When hexagonal gadolinium oxide (P-3m1) (-4.5% [1-100] uniaxial strain) is calculated with GGA-PBEsol, the softest optical mode frequency at q = 0 (negative if unstable) is 101.6 cm-1.
When Sr₂ScBiO₆ (P4/mmm) is calculated with SevenNet-l3i5+D3(BJ) (machine-learned potential), the softest optical mode frequency at q = 0 (negative if unstable) is -74.01 cm-1.
We ran PET-MAD-S 1.6 (machine-learned potential) on a sheet of indium monoselenide (InSe) and found that its softest optical mode frequency at q = 0 (negative if unstable) is 33.60 cm-1.
We ran SevenNet-0 (machine-learned potential) on Mg₅HgO₆ (C2/m) and found that its softest optical mode frequency at q = 0 (negative if unstable) is 89.45 cm-1.
We ran PET-MAD-S 1.6 (machine-learned potential) on Ta₂Nb₂MoC₅ (R-3m) and found that its softest optical mode frequency at q = 0 (negative if unstable) is 74.52 cm-1.
When NaMgAs (P4/nmm) is calculated with GGA-PBEsol, the softest optical mode frequency at q = 0 (negative if unstable) is 89.50 cm-1.
When tetragonal lead titanate (P4mm) (-1.2% (001) biaxial strain) is calculated with GGA-PBEsol, the softest optical mode frequency at q = 0 (negative if unstable) is 98.47 cm-1, the mean electronic dielectric constant ε_∞ is 6.871, the static refractive index n(0) averaged over directions is 2.621 and the optical birefringence (extraordinary minus ordinary) is -0.104. Experiment gives unstrained PbTiO3 (P4mm) an electronic permittivity of 6.25 and a refractive index of 2.668 (ceramic, at 633 nm).
We ran PET-OMat-S (machine-learned potential) on In₂GaAsSb₂ (P3m1) (+1% [1-100] uniaxial strain) and found that its softest optical mode frequency at q = 0 (negative if unstable) is 32.09 cm-1.
We ran MACE-MPA-0+D3(BJ) (machine-learned potential) on ZrGeO4 (Pmn21) and found that its softest optical mode frequency at q = 0 (negative if unstable) is 97.01 cm-1.
We ran GGA-PBE on rock-salt zinc oxide (Fm-3m) (shear strain of +3% between the [110] and [001] directions) and found that its softest optical mode frequency at q = 0 (negative if unstable) is 205.5 cm-1, its mean electronic dielectric constant ε_∞ is 5.546 and its static refractive index n(0) averaged over directions is 2.355. Measurements on unstrained ZnO (P63mc) find an electronic permittivity of 3.72. Measurements on unstrained ZnO (wurtzite, P63mc) find a refractive index of 2 (300 K).
When beta-silicon nitride (at p = 6 GPa) is calculated with GGA-PBEsol, the softest optical mode frequency at q = 0 (negative if unstable) is 169.0 cm-1 and the mean electronic dielectric constant ε_∞ is 4.275. Experimentally, Si3N4 (P63/m) at ambient pressure has an electronic permittivity of 4.
When 2H-CuAlO2 (P63/mmc) (-3.6% biaxial strain in the (0001) plane) is calculated with GGA-PBEsol, the softest optical mode frequency at q = 0 (negative if unstable) is 75.26 cm-1.
When HfZr₂S₆ (I4/mmm) is calculated with MACE-MPA-0 (machine-learned potential), the softest optical mode frequency at q = 0 (negative if unstable) is 36.72 cm-1.
When TiNiSi₂ (P4/mmm) is calculated with SevenNet-l3i5 (machine-learned potential), the softest optical mode frequency at q = 0 (negative if unstable) is -85.37 cm-1.
We ran DFT-LDA on Al₄P₃As (Amm2) (-3.6% (001) biaxial strain) and found that its softest optical mode frequency at q = 0 (negative if unstable) is 67.39 cm-1.
When In₂AlN₂Sb (Pm) is calculated with PET-OMat-S (machine-learned potential), the softest optical mode frequency at q = 0 (negative if unstable) is 25.42 cm-1.
When Ge3Si (P-6m2) (-3% uniaxial strain along [0001]) is calculated with Tersoff (force field), the softest optical mode frequency at q = 0 (negative if unstable) is 74.90 cm-1.
When TiW (Cmmm) (+0.8% biaxial strain in the (010) plane) is calculated with EAM (force field), the softest optical mode frequency at q = 0 (negative if unstable) is 100.8 cm-1.
We ran GGA-PBEsol on wurtzite CdS (P63mc) (+6.75% shear strain between [0001] and [1-100]) and found that its softest optical mode frequency at q = 0 (negative if unstable) is 41.75 cm-1.
We ran GGA-PBEsol on RuIr₂Ni (P3m1) and found that its softest optical mode frequency at q = 0 (negative if unstable) is 96.23 cm-1.
When L21 ScAg₂In is calculated with GGA-PBEsol, the softest optical mode frequency at q = 0 (negative if unstable) is 99.08 cm-1.
We ran r2SCAN+rVV10 on niobium oxide diiodide (NbOI₂) (C2) (-1% [001] uniaxial strain) and found that its softest optical mode frequency at q = 0 (negative if unstable) is 54.21 cm-1.
We ran PET-OMat-S (machine-learned potential) on CoRu (P4/mmm) and found that its softest optical mode frequency at q = 0 (negative if unstable) is 164.8 cm-1.
We ran EAM (force field) on TaMo (Cmmm) (+1.5% (100) biaxial strain) and found that its softest optical mode frequency at q = 0 (negative if unstable) is 112.8 cm-1.